formula & space group & case & method & remark & result & experiment \\
\hline
TiSiC$_2$ & No. 115 & - & SevenNet-0 (machine-learned potential) & - & single-crystal elastic constant C44 75.46 GPa & - \\
Ni$_3$Pd$_3$FeMn & No. 38 & -0.75% axial strain in the [010] direction & MACE-MPA-0 (machine-learned potential) & - & V/N 13.3 Å³/atom & - \\
Ni (nickel) & No. 139 & - & WC & - & V/N 10.4 Å³/atom & Ni (Fm-3m): volume = 10.94 Å³/atom (diffraction) \\
cubic sodium thiophosphate & - & +4.5% axial strain in the [111] direction & PBEsol & - & lowest ω$_{opt}$(Γ) (< 0 if imaginary) 74.57 cm⁻¹; ε$_∞$ (isotropic average) 4.359; directionally averaged long-wavelength refractive index 2.088; refractive index difference n$_e$ − n$_o$ -0.017 & - \\
ScYBN$_3$ & No. 44 & - & PBEsol & doubtful & ε$_∞$ (isotropic average) 10.11; directionally averaged long-wavelength refractive index 3.180 & - \\
GaP & F-43m & on the lattice of InP & PBE & without LO-TO splitting & maximum zone-center phonon frequency (no LO-TO splitting) 252 cm⁻¹ & unstrained GaP (zinc blende, F-43m): highest zone-centre phonon = 367.3 cm⁻¹ (300 K, Raman scattering) \\
Sn$_8$AuPd & No. 21 & +2.25% [001]/[100] shear strain & RPBE & doubtful & electronic density of states near the Fermi level (within about 0.2 eV) 0.433 states/eV per atom & - \\
TiIn3N4 & Pm-3m & - & GFN1-xTB (tight binding) & - & bulk elastic modulus 117 GPa & - \\
NiFeB$_2$ & No. 38 & - & PBE & - & ΔH$_f$ -0.32 eV per atom & - \\
ZnTe (zinc telluride) & No. 216 & - & B3LYP & - & calculated bandgap 2.19 eV & band gap = 2.28 eV (298 K) \\
VTaO$_5$ & No. 107 & - & PBEsol & - & ΔH$_f$ -2.42 eV per atom & - \\
W$_4$SSe$_7$ & No. 156 & biaxial ε$_∥$ = +2%, (0001) plane & PBE+D3(BJ) & - & ε$_⊥$ (normal to the (0001) plane) -0.719 % & - \\